First-principles data

At the r2SCAN+D3(BJ) level, K2NaVO8 (I-42m) shows a formation enthalpy of -1.4 eV per atom. At the HSE level, tetragonal BeCu2SiS4 (I-42m) shows a calculated Eg of 2.8 eV. According to LDA, rhombohedral Sb2S2Te (R3m) has an atomic volume of 25 A^3/atom. According to GGA-PBEsol, omega-phase niobium (remark: without LO-TO splitting) has a highest phonon wavenumber at q = 0 (without LO–TO splitting) of 201 cm-1. According to MACE-MPA-0 (machine-learned potential), rhombohedral SrPdNiZn (R3m) has a VRH shear modulus G of 17.28 GPa, an aggregate Young's modulus Y (VRH) of 46.74 GPa, an elastic tensor component C11 of 120.9 GPa, an elastic tensor component C12 of 64.01 GPa, an elastic tensor component C13 of 14.30 GPa and an elastic tensor component C33 of 77.48 GPa. At the r²SCAN level, trigonal Sb2AlP2As (P-3m1) shows a ħω_p (directional average) of 5.715 eV, a free-carrier plasma energy in the ab plane of 5.665 eV, an intraband plasma frequency ωp (E ∥ c) of 5.812 eV, a directionally averaged resistivity–mean free path product of 14.40 10⁻¹⁶ Ω m², an in-plane ρλ product of 14.44 10⁻¹⁶ Ω m² and a ρ × λ parallel to the c axis of 14.32 10⁻¹⁶ Ω m². At the GGA-PBEsol level, tetragonal Y2HfNbSi2 (P-4m2) shows an atomic volume of 21 A^3/atom. At the GGA-PBEsol level, ferroelectric lithium tantalate shows a softest optical mode frequency at q = 0 (negative if unstable) of 138.5 cm-1, a direction-averaged optical dielectric constant of 5.100, a n∞ (orientational average) of 2.258 and a birefringence (ne − no) of 0.024. Experimentally, it has an electronic permittivity of 4.527 (single crystal, along c, 300 K, polarized infrared reflectivity), a refractive index of 2.175 (single crystal, at 589 nm) and a size of the birefringence of 0.006 (single crystal, at 589 nm). According to r²SCAN, orthorhombic InGaAlSb3 (Imm2) has a D_calc of 5.136 g/cc, a nearest-neighbor distance averaged over all atoms of 2.700 Å, a cell length a of 4.442 Å, a lattice parameter b of 4.448 Å, a unit cell dimension c of 18.88 Å and a mean bond length between the Sb site and its 4 nearest neighbours of 2.724 Å. At the GGA-PBEsol level, Ba2Sr2Li3AgAs4 (Imm2) (remark: doubtful) shows a CBM effective mass of 0.34 m₀. According to GGA-PBEsol, ZrVAs (Fmmm) has an atomic volume of 16 A^3/atom. At the GGA-PBEsol level, Cs4AgAuPAs (Cm) (remark: doubtful) shows a static dielectric constant κ of 14. According to r2SCAN+rVV10, tetragonal WZnAl2 (I-4m2) (ε_biax = -1% in the (001) plane) has an atomic volume of 14 A^3/atom. At the GGA-PBEsol level, hexagonal Ni3Ge (P63/mmc) (ε_[1-100] = +2.4%, uniaxial) shows an atomic volume of 11 A^3/atom. At the HSE level, hexagonal CeCuGe (P63/mmc) (ε_biax = +0.8% in the (0001) plane) shows a calculated Eg of 0.0 eV. At the r2SCAN+D3(BJ) level, trigonal La2H2ClI3 (P3m1) (keeping the Y2H2ClI3 lattice) (remark: without LO-TO splitting) shows a highest phonon wavenumber at q = 0 (without LO–TO splitting) of 1195 cm-1. At the r²SCAN level, Ti3Ir2PtAl3 (P-62m) shows a D_calc of 9.671 g/cc, a nearest-neighbor distance averaged over all atoms of 2.606 Å, a cell length a of 7.205 Å, a unit cell dimension c of 3.071 Å and a mean bond length between the Pt site and its 6 nearest neighbours of 2.526 Å. At the vdW-DF2 level, Sc4Te3 (R-3m) shows a softest optical mode frequency at q = 0 (negative if unstable) of 57.43 cm-1. According to GFN1-xTB (tight binding), RuCu7 (Fm-3m) has an atomic volume of 14 A^3/atom. At the r²SCAN level, orthorhombic AlGaSbBi (I212121) shows a mean separation ⟨d⟩ between aluminum and its 4 closest neighbors of 2.715 Å. At the r2SCAN+rVV10 level, tetragonal Pb3Zn2Te5 (I-4m2) shows a CBM effective mass of 1.13 m₀. According to r²SCAN, rhombohedral RbInO2 (R-3m) has a softest optical mode frequency at q = 0 (negative if unstable) of 80.32 cm-1, a direction-averaged lattice contribution to the thermal conductivity at 300 K of 8.400 W/mK, a κL perpendicular to c at 300 K of 9.669 W/mK, a phonon thermal conductivity along the c-axis at 300 K of 5.863 W/mK and an average κL at 300 K (isotopically pure) of 8.475 W/mK. According to SCC-DFTB (tight binding), hexagonal diamond silicon (sheared by +4.5% between the [1-100] and [0001] axes) (remark: without LO-TO splitting) has a highest phonon wavenumber at q = 0 (without LO–TO splitting) of 509 cm-1. In the lab, unstrained Si (4-layer polytype, P63/mmc) shows a highest zone-centre phonon of 516 cm⁻¹ (powder, Raman at room temperature). At the r²SCAN level, InGa3N3As (Cm) shows an average DOS within approximately ±0.2 eV of the Fermi level of 0.045 states/eV per atom. According to PET-MAD-S 1.6 (machine-learned potential), cubic La4N3 (Pm-3m) has a softest optical mode frequency at q = 0 (negative if unstable) of 94.69 cm-1. At the LDA level, rhombohedral ScNi (R-3m) shows an average DOS within approximately ±0.4 eV of the Fermi level of 0.675 states/eV per atom. At the HSE level, orthorhombic Pb2MgSSe2 (Imm2) (ε_[100] = -0.75%, uniaxial) shows a calculated Eg of 0.9 eV. At the r²SCAN level, GaAl4N3As2 (R3m) shows a softest optical mode frequency at q = 0 (negative if unstable) of 29.25 cm-1. According to RPA@r2SCAN, trigonal Ba2SH2 (P-3m1) has a formation enthalpy of -1.4 eV per atom. At the PET-OMAD-S (machine-learned potential) level, rhombohedral ZrTi2RuN4 (R3m) shows an atomic volume of 10 A^3/atom. At the GGA-PBEsol level, orthorhombic MgZr3N (Pmmm) (ε_[100] = -1.2%, uniaxial) shows an atomic volume of 18 A^3/atom. At the HSE level, orthorhombic Ti2RuSi2 (Immm) (under biaxial strain of +1.6% in the (001) plane, other dimensions fixed) shows an average DOS within approximately ±0.2 eV of the Fermi level of 0.528 states/eV per atom, a strain energy of 12.46 meV per atom and an average in-plane stress (tensile positive) of 8.023 GPa.